How well do first-principles methods describe Mg2CeCu9 (P63/mmc)?

### Lattice constant c
| source | value | notes |
|---|---|---|
| DFT (LDA) | 15.73 Å | calculated |
| experiment | 16.29 Å | hexagonal, ordered CeNi3-derived, 300 K, powder x-ray diffraction |

### Lattice constant a
| source | value | notes |
|---|---|---|
| DFT (LDA) | 4.902 Å | calculated |
| experiment | 5.05 Å | hexagonal, ordered CeNi3-derived, 300 K, powder x-ray diffraction |

### Band gap
| source | value | notes |
|---|---|---|
| DFT (LDA) | 0.00 eV | calculated |
| r2SCAN+D3(BJ) | 0.00 eV | calculated |
| revPBE | 0.00 eV | calculated |
| DFT-r2SCAN | 0.00 eV | calculated |
| experiment | 0 eV | a metal, no gap |